HgZn2Se3 [Imm2] was studied in G0W0 with spin-orbit coupling, where its calculated band gap equals 1.35 eV.
Experimentally, Na2 Nb4 O11 (C2/c) has a band gap of 3.6 eV (powder). Within HSE06, Na2 Nb4 O11 [Cc] is found to have a calculated band gap of 4.27 eV.
O9 Ra3 Te2 [P63/mmc] was studied in HSE06, where its calculated band gap equals 4.33 eV.
Within HSE06, Sc2GaP [Cmcm] is found to have a calculated band gap of 0.00 eV.
O10 Sn3 Sr4 [I4/mmm] was studied in r2SCAN, where its calculated band gap equals 2.67 eV.
Si2Te [Pmmn] was studied in optB86b-vdW, where its calculated band gap equals 0.00 eV.
Within r2SCAN, Co3 Si2 Sn1 [P1] is found to have a calculated band gap of 0.00 eV.
perovskite potassium magnesium fluoride [Pm-3m] was studied in HSE06, where its calculated band gap equals 9.61 eV.
Within DD-RSH-CAM with spin-orbit coupling, Y2HfO5 [Cmcm] is found to have a calculated band gap of 7.36 eV.
As5 La6 Se1 [C2/m] was studied in PBEsol, where its calculated band gap equals 0.00 eV.
Within HSE06, H4 K3 Na1 [Pm-3m] is found to have a calculated band gap of 3.25 eV.
Bi2O2Se (bismuth oxyselenide) [I4/mmm] was studied in HSE06, where its calculated band gap equals 1.13 eV.
As measured, Ag0.5In0.5ZnS2 (alloy) has an optical gap of 1.95 eV (solid solution of ZnS and AgInS2). Ag1 In1 S4 Zn2 [I-42m] was studied in HSE06, where its calculated band gap equals 2.21 eV.
Within HSE06, K2WO4 (potassium tungstate) [I4/mmm] is found to have a calculated band gap of 1.63 eV.
In7 O32 V8 W1 [C2/m] was studied in HSE06, where its calculated band gap equals 0.92 eV.
Zr5Sn3O [P63/mcm] was studied in r2SCAN+rVV10, where its calculated band gap equals 0.00 eV.